| formula | space group | case | theory | remark | calculated band gap [eV] | experiment |
|---|---|---|---|---|---|---|
| Zr3TaC2N2 | R-3m | - | WC | - | 0.0 | - |
| InS | Pnnm | -2.4% biaxial strain in the (100) plane | HSE06 hybrid DFT | doubtful: the result may owe much to the strain of another method's geometry | 2.6 | unstrained InS (orthorhombic, Pnnm): band gap 1.9 eV |
| beta-TeO3 | - | - | WC | - | 1.4 | band gap 3.25 eV (VF3-type rhombohedral (phase I, beta-TeO3), powder) |
| ordered Sn0.375Si0.375Ge0.25 | Cm | - | DFT (PBEsol) | - | 0.0 | - |